DFT results

TiY2Ge2 (titanium yttrium germanide) in P4/mbm, #127 was studied in PET-OMat-S (machine-learned potential), where its minimum optical phonon frequency ω_min at the Γ point (imaginary modes negative) equals 76.33 cm^-1.
Within LDA, FeBiAsS in P4/nmm, #129 is found to have an electronic density of states near the Fermi level (within about 0.2 eV) of 0.692 states/eV per atom, a spin polarization P close to the Fermi level of -54.38 % and a max. atomic spin moment m_s of 1.753 Bohr magnetons.
Within rigid-ion Morse (force field), BaTiO3 in Amm2 (-1.5% uniaxial strain along [010]) (remark: doubtful; without LO-TO splitting) is found to have a top zone-centre optical mode of 664 cm^-1. In the lab, unstrained BaTiO3 (Amm2) shows a highest zone-centre phonon of 532 cm⁻¹ (Raman scattering).
CuAu-ordered GaAs0.5P0.5 (+3% biaxial strain in the (001) plane) was studied in rSCAN, where its strain energy E_s equals 15.56 meV per atom and its average in-plane stress (tensile positive) equals 3.730 GPa.
La4MnOS6 in P63mc, #186 was studied in PBE (remark: not the ground state), where its mean atomic volume equals 22 Å³/atom. When it is measured, the volume is 22.12 Å³/atom (diffraction).
Within PBEsol, NaScTe2 in I4/mcm (at 1 GPa) is found to have an electron effective mass of 0.59 m_0.
Pt2Pd2GeSi3 in Pm, #6 was studied in PET-OMat-S (machine-learned potential), where its formation energy per atom equals -0.6 eV atom⁻¹.
WVP2Cl2 in P-6m2 was studied in rev-vdW-DF2, where its mass density equals 6.103 g/cc, its avg. NN distance r_NN equals 2.490 Å, its lattice parameter a equals 2.952 Å, its length of lattice vector c equals 13.25 Å and its average distance from the V site to its 6 nearest neighbors equals 2.454 Å.
Within HSE06@PBE, an atomically thin sheet of aluminum monosulfide is found to have an E_vac − E_VBM of 5.9 eV.
the Ag-In-Sn compound Ag2InSn in P3m1, #156 (+2% biaxial strain in the (0001) plane) was studied in PBEsol, where its mean atomic volume equals 21 Å³/atom.
Within PW91, ScCd2VO6 (scandium cadmium vanadium oxide) in P4/mmm, #123 (remark: doubtful: so small a gap may close between the k-points) is found to have a theoretical E_gap of 0.0 eV.
Within PBEsol, CdHg3Se2Te2 in Pm, #6 (-1.2% biaxial strain in the (001) plane) is found to have a strain energy E_s of 2.325 meV per atom and an average in-plane stress (tensile positive) of -0.943 GPa.
Within PET-OMat-S (machine-learned potential), Mg3Hg5Se2Te6 in R3m is found to have a polycrystalline shear modulus in the Voigt-Reuss-Hill approximation of 13.16 GPa, a Hill-averaged Young's modulus of 35.09 GPa, a polycrystalline Poisson's ratio ν (Hill average) of 0.333, a v_L (polycrystal) of 2.945 km/s, a polycrystalline transverse sound velocity of 1.474 km/s and a Debye temperature Θ_D from the average sound velocity of 151.6 K.
InGaAlP3 (indium gallium aluminum phosphide) in P3m1, #156 (-2% biaxial strain in the (0001) plane) was studied in GW (G0W0 from LDA), where its theoretical min. direct gap equals 1.988 eV.
Within RPBE, InGaPBi in P3m1, #156 is found to have a Fermi velocity averaged over the Fermi surface of 3.317 10⁵ m/s.
Within PBEsol, silver chromium disulfide in R3m, #160 (no spin) is found to have a lattice parameter a of 3.059 Å, a length of lattice vector c of 22.75 Å, a mass density of 6.053 g/cc and an avg. NN distance r_NN of 2.326 Å. When AgCrS2 (rhombohedral, R3m) is measured, a = 3.498, c = 20.537 Å (300 K, hexagonal setting, neutron powder diffraction).
Within r2SCAN, Ta3NbN4O4 in Cm (+2% biaxial strain in the (001) plane) is found to have an electron effective mass of 1.21 m_0.
Within PBE+D3(BJ), ordered MoS1.5Te0.5 in P3m1, #156 (-4.5% biaxial strain in the (0001) plane) (remark: doubtful: the gap is so narrow that the bands may be inverted) is found to have a hole effective mass (harmonic mean over directions) of 0.696 m_0.
Within HSE06@PBE, tungsten disulphide in P63/mmc, #194 (+3% biaxial strain in the (0001) plane) is found to have a theoretical E_gap of 1.2 eV. When unstrained WS2 (2H, P63/mmc) is measured, the band gap is 1.4 eV (bulk, indirect).
HfZrMo4N6 in C2/m was studied in PBEsol, where its theoretical E_gap equals 0.0 eV.
Within r2SCAN, Ca2RhO4 in Cmce is found to have a mass density of 4.712 g/cc, an avg. NN distance r_NN of 2.071 Å, a lattice parameter a of 12.47 Å, a cell length b of 5.284 Å, a length of lattice vector c of 5.286 Å and an average distance from the Rh site to its 6 nearest neighbors of 1.978 Å.
Within WC, CsCu2F3 (cesium copper fluoride) in Cmcm, #63 (remark: without LO-TO splitting) is found to have a top zone-centre optical mode of 468 cm^-1.
Rb2Mg2SbBi in P4mm, #99 (+2% uniaxial strain along [001]) was studied in GW (G0W0 from PBE), where its theoretical min. direct gap equals 0.903 eV.
Al2ZrO5 (aluminum zirconium oxide) in Cmcm, #63 was studied in LAK, where its electron effective mass equals 1.43 m_0.
PbCdSSe in R3m, #160 was studied in PBE, where its hole effective mass (harmonic mean over directions) equals 0.459 m_0.
Within PET-OMat-S (machine-learned potential), NiCu3Al4 in P4/mmm (-0.75% biaxial strain in the (110) plane) is found to have a mean atomic volume of 13 Å³/atom.
Within RPBE, In2GaAlO6 in R3 is found to have a mean atomic volume of 11 Å³/atom.
Ni2MnHg in Fm-3m was studied in PBEsol (remark: doubtful: the cell is unstable against strain in DFT), where its elastic constant C11 equals 133.7 GPa, its elastic constant C12 equals 173.6 GPa and its elastic constant C44 equals 80.16 GPa.
SnSi2Ge3 in I-4m2, #119 was studied in r2SCAN (remark: without LO-TO splitting), where its top zone-centre optical mode equals 392 cm^-1.
AuMnAs (gold manganese arsenide) in P4/nmm, #129 was studied in PBEsol (remark: not the ground state), where its net spin moment equals 0.0 μ_B/atom.
Within PET-MAD-S 1.6 (machine-learned potential), YAl2N3 in P-3m1 (on the lattice of YSc2N3) is found to have an elastic constant C11 of 250.7 GPa, an elastic constant C12 of 89.86 GPa, an elastic constant C13 of -7.16 GPa, an elastic constant C33 of 361.8 GPa and an elastic constant C44 of 48.77 GPa.
Within TPSS, Sr2HfZrO6 in Fm-3m (at 5 GPa) is found to have a mean atomic volume of 14 Å³/atom.